Simulation summary

We ran GFN1-xTB (tight binding) on ordered Sn0.25Si0.25Ge0.5 (space group P3m1, no. 156) (under biaxial strain of -0.75% in the (0001) plane) and found that its atomic volume is 25 Å³ per atom. We ran optB88-vdW on Zn3S2Te (space group P3m1, no. 156) and found that its c33 is 118.2 GPa, its c44 is 21.39 GPa, its Poisson's ratio (Voigt–Reuss–Hill average) is 0.320, its polycrystalline P-wave velocity is 4.543 km s⁻¹, its vt (polycrystal) is 2.338 km s⁻¹ and its Debye temperature ΘD from the average sound velocity is 274.9 K. When Cu2NiBi (space group Fm-3m, no. 225) is calculated with DFT (PBEsol) (remark: without LO-TO splitting), the highest-frequency Γ mode without LO–TO splitting is 161 1/cm. We ran DFT (PBE) on a sheet of TaPBr and found that its lowest q = 0 optical phonon frequency ν_opt (minus sign if imaginary) is 108.2 1/cm. We ran PBE+D3 on fluorite CdF2 (space group Fm-3m, no. 225) (at 12 gigapascals) and found that its atomic volume is 12 Å³ per atom. Experiment gives CdF2 (Fm-3m) at ambient pressure a volume of 13.03 Å³/atom (diffraction). When Mg5ZnO6 (space group P2/m, no. 10) (shear strain of +2.25% between the [001] and [100] directions) is calculated with DFT (PBE), the computed Eg^dir is 3.573 eV. When AuCuSn2 (space group P-3m1, no. 164) (under biaxial strain of -1.6% in the (0001) plane) is calculated with DFT (LDA), the D(E) averaged from about 0.2 eV below to about 0.2 eV above EF is 0.306 states/eV per atom, the average band velocity magnitude at EF is 11.64 10⁵ m/s, the E_strained − E_unstrained is 5.937 meV/atom and the average in-plane stress (tensile positive) is -3.124 GPa. When 2H-Si0.5Ge0.5 (uniaxial strain ∥ [0001]: -2.4%) is calculated with MACE-MPA-0 (machine-learned potential), the atomic volume is 22 Å³ per atom. When a sheet of PbBi2Se4 (uniaxial ΔL/L0 = +1% along the in-plane direction orthogonal to a shortest lattice vector) is calculated with DFT (r2SCAN), the me* is 0.13 m₀. When Cs4Ti2S5 (space group Cm, no. 8) is calculated with PET-OMat-S (machine-learned potential) (remark: without LO-TO splitting), the highest-frequency Γ mode without LO–TO splitting is 456 1/cm. When LaNiAg (space group P-62m, no. 189) is calculated with PET-OMat-S (machine-learned potential), the Voigt–Reuss–Hill shear modulus is 23.09 GPa, the Young's modulus (Voigt–Reuss–Hill average) is 62.49 GPa, the c11 is 91.68 GPa, the c12 is 50.10 GPa, the c13 is 64.14 GPa and the c33 is 106.7 GPa. We ran DFT (PBE) on CaInAs (space group P-62m, no. 189) and found that its lowest q = 0 optical phonon frequency ν_opt (minus sign if imaginary) is -64.26 1/cm.